Computed values

At the r²SCAN+rVV10 level, HfScIr2 in No. 131 shows a mean atomic volume of 17 Å³/atom. At the HSE06+D3 level, Sb2Te3 (antimony(III) telluride) in No. 164 (uniaxial strain ∥ [1-100]: +3%) shows a mean atomic volume of 33 Å³/atom. When unstrained Sb2Te3 (R-3m) is measured, the volume is 31.24 Å³/atom (diffraction). According to r2SCAN, alpha-Hg in R-3m (remark: doubtful: it relaxed to a cell whose proportions differ from the given one's by over 8%) has a mean atomic volume of 27 Å³/atom. When it is measured, the volume is 23.35 Å³/atom (diffraction). According to r2SCAN, CoCN2 (cobalt carbodiimide) in No. 194 has a mean atomic volume of 9 Å³/atom. According to PBEsol, Lu5SbBi4 in No. 87 has a mean atomic volume of 28 Å³/atom. According to PBEsol, PbSnTeSe in No. 25 (uniaxial strain ∥ [100]: -0.5%) has a mean atomic volume of 30 Å³/atom. According to r2SCAN, Cr2MoCo5 in No. 65 has a mean atomic volume of 11 Å³/atom. At the PET-OMat-S (machine-learned potential) level, Pd6SbTe2 in No. 107 (10 GPa) shows a mean atomic volume of 18 Å³/atom. At the rev-vdW-DF2 level, W2MoVTe8 in No. 156 ((0001) in-plane biaxial strain of -0.75%) shows a mean atomic volume of 25 Å³/atom. According to CHGNet 0.3.0 (machine-learned potential), MoW2Al6 in C222 (at 6 GPa) has a mean atomic volume of 15 Å³/atom. At the PBEsol level, CuAl3In2Se8 in No. 81 shows a mean atomic volume of 25 Å³/atom. At the LDA level, C26H8Br2F14N2O4 in P-1 shows a mean atomic volume of 10 Å³/atom. In the lab, it shows a volume of 11.57 Å³/atom (100 K, diffraction). According to PBEsol, CoAlSn in I4mm has a mean atomic volume of 15 Å³/atom. At the EAM (force field) level, Ta3Co3Cu4 in No. 156 shows a mean atomic volume of 13 Å³/atom. According to PET-OMat-S (machine-learned potential), MgSn3 in No. 123 has a mean atomic volume of 26 Å³/atom. At the LDA level, antiperovskite Lu3AlC in Pm-3m shows a mean atomic volume of 20 Å³/atom. According to SG4, magnesium metasilicate perovskite has a mean atomic volume of 8 Å³/atom. In the lab, it shows a volume of 8.13 Å³/atom (diffraction). At the PET-OMAD-S+D3(BJ) (machine-learned potential) level, SnF4 in I-43m shows a mean atomic volume of 13 Å³/atom. In the lab, SnF4 (I4/mmm) shows a volume of 13.01 Å³/atom (diffraction). At the PET-MAD-S 1.6 (machine-learned potential) level, Co2AlSi2 in No. 164 shows a mean atomic volume of 12 Å³/atom. At the rMS-RPBEl level, IrTi7 in No. 225 shows a mean atomic volume of 17 Å³/atom. At the PBEsol level, ZrNi2Sb in Fm-3m shows a mean atomic volume of 15 Å³/atom. According to PBEsol, RhNi2Sn in No. 123 has a mean atomic volume of 13 Å³/atom. At the HSE06 level, Hf4Pd3Au in No. 6 shows a mean atomic volume of 19 Å³/atom. At the BEEF-vdW level, MgZr4N5 in No. 71 ((001) in-plane biaxial strain of +3%) shows a mean atomic volume of 12 Å³/atom. According to r2SCAN, ScAuGa in Imm2 has a mean atomic volume of 18 Å³/atom. At the PET-OMAD-S (machine-learned potential) level, Y5ScNi2Zn4 in C2/m (+3% biaxial strain in the (001) plane) shows a mean atomic volume of 21 Å³/atom. According to HSE06+D3, C6H4F8N2O6 in No. 2 (1 GPa) has a mean atomic volume of 10 Å³/atom. In the lab, C6H4F8N2O6 (P-1) at ambient pressure shows a volume of 11.69 Å³/atom (293 K, diffraction). According to optPBE-vdW, Ba5Sn in P4/mmm has a mean atomic volume of 54 Å³/atom. At the HSE06 level, TaW2 in No. 227 shows a mean atomic volume of 17 Å³/atom. According to LDA, ZnGeSe in No. 156 has a mean atomic volume of 19 Å³/atom. According to PBEsol, YRh2GaSn in No. 129 has a mean atomic volume of 19 Å³/atom. At the rev-vdW-DF2 level, NiGa2S4 in C2/m (-1.5% biaxial strain in the (001) plane) shows a mean atomic volume of 19 Å³/atom.